When PtSnZrS6 (P3m1, trigonal) (shear strain of +2.25% between the [11-20] and [1-100] directions) is calculated with mBEEF, the calculated VBM–CBM gap is 0.89 eV.

We ran HSE on SnTe (R-3m) (on the lattice of PtTe) and found that its calculated VBM–CBM gap is 0.00 eV. When unstrained SnTe (Fm-3m) is measured, the band gap is 0.18 eV.

When BaSr2TiSn2O9 (P3m1) is calculated with RS-DDH, the calculated VBM–CBM gap is 5.21 eV.

When Hg2SrGe2 (I4/mmm, tetragonal) is calculated with PBEsol+D3(BJ), the calculated VBM–CBM gap is 0.00 eV.

We ran HSEsol+SOC on Sn2Ir (I4/mcm, tetragonal) and found that its calculated VBM–CBM gap is 0.00 eV. In experiments on Sn2Ir (Fm-3m), the band gap is 0 eV (a metal, no gap).

When orthorhombic SnS (Pnma, orthorhombic) ((100) in-plane biaxial strain of +3%) is calculated with GW (G₀W₀@HSE06) (remark: doubtful: the result may owe much to the strain of another method's geometry), the calculated VBM–CBM gap is 1.82 eV. In the lab, unstrained SnS (herzenbergite, Pnma) shows a band gap of 1.1 eV (indirect).

When LuRbS2 (P6_3/mmc, hexagonal) is calculated with SCAN, the calculated VBM–CBM gap is 2.66 eV. Experimentally, LuRbS2 (R-3m) has a band gap of 4.0 eV (doped, band edge in photoluminescence excitation).

We ran HSE on GaLi3 (Fm-3m, cubic) (at 3 GPa) and found that its calculated VBM–CBM gap is 0.00 eV.

When ZrBa2Li2S5 (C2/m, monoclinic) ((001) in-plane biaxial strain of -1%) is calculated with evGW0@r²SCAN, the calculated VBM–CBM gap is 2.48 eV.

When Au2ScHgSi2 (P-6m2, hexagonal) ((0001) in-plane biaxial strain of +1.5%) is calculated with M06-SX, the calculated VBM–CBM gap is 0.00 eV.

When InLaAg2Si (I4mm, tetragonal) is calculated with HSE, the calculated VBM–CBM gap is 0.00 eV.

We ran WC on VMo2N3 (R32) and found that its calculated VBM–CBM gap is 0.00 eV.

When CaPtAu2 (P4/mmm) is calculated with rev-vdW-DF2, the calculated VBM–CBM gap is 0.00 eV.

When Al2CuRu (Cm, monoclinic) (with the lattice vectors of NiCuAl2) is calculated with HSE, the calculated VBM–CBM gap is 0.00 eV.

When CuV3Ti2 (R-3m, rhombohedral) is calculated with HSE12, the calculated VBM–CBM gap is 0.00 eV.

We ran HISS on Ga2Te3 (I4_1md, tetragonal) (ε_biax = +1.5% in the (001) plane, all other strains zero) and found that its calculated VBM–CBM gap is 1.99 eV. As measured, unstrained Ga2Te3 (F-43m) has a band gap of 1.1 eV (298 K).

When Al2CuAgO4 (P-6m2, hexagonal) (ε_biax = +1% in the (0001) plane, all other strains zero) is calculated with r²SCAN0, the calculated VBM–CBM gap is 3.31 eV.

When hexagonal Al4SiC4 (+0.75% axial strain in the [11-20] direction) is calculated with LC-ωPBE, the calculated VBM–CBM gap is 6.67 eV. Experimentally, unstrained Al4SiC4 (hexagonal wurtzite-type Al4SiC4, P63mc) has a band gap of 2.5 eV (phase modulated spectroscopic ellipsometry).

We ran GGA-PBEsol on HgBeZn2S2Se2 (P2) and found that its calculated VBM–CBM gap is 1.07 eV.

We ran WC on t-HfO2 ((100) in-plane biaxial strain of -1.2%) and found that its calculated VBM–CBM gap is 4.54 eV. As measured, unstrained HfO2 (monoclinic, P21/c) has a band gap of 5.7 eV.

When GeSiC2 (R3m, rhombohedral) (-1% axial strain in the [0001] direction) is calculated with HSE, the calculated VBM–CBM gap is 1.21 eV.

We ran HSE on chalcopyrite AlCuSe2 (I-42d, tetragonal) (+2.25% axial strain in the [110] direction) and found that its calculated VBM–CBM gap is 2.23 eV. Experimentally, unstrained AlCuSe2 (chalcopyrite, I-42d) has a band gap of 2.67 eV (298 K).

We ran HSE on MgS (Pmmn, orthorhombic) (with the lattice vectors of MgSe) and found that its calculated VBM–CBM gap is 3.90 eV.

We ran HISS on GaHf2Sb3 (P-4m2, tetragonal) (at 1.5 GPa) and found that its calculated VBM–CBM gap is 0.00 eV.

When Rh9Ta2Zr (P-3m1, trigonal) is calculated with WC, the calculated VBM–CBM gap is 0.00 eV.

When SrNiCu2 (R-3m) is calculated with HSE, the calculated VBM–CBM gap is 0.00 eV.

When PdLi2O2 (Immm, orthorhombic) is calculated with r²SCAN+rVV10, the calculated VBM–CBM gap is 1.62 eV.

We ran WC on AlCs2AgF6 (Fm-3m, cubic) and found that its calculated VBM–CBM gap is 3.46 eV.

When Sr2PbSe3 (P-3m1) is calculated with r²SCAN0, the calculated VBM–CBM gap is 3.37 eV.

We ran GGA-PBEsol on TaWMoSi6 (Fmm2) and found that its calculated VBM–CBM gap is 0.00 eV.

When AgYPd2 (P4/mmm) is calculated with HSE, the calculated VBM–CBM gap is 0.00 eV.

We ran r²SCAN on GaCu2BS4 (I-4, tetragonal) and found that its calculated VBM–CBM gap is 2.19 eV.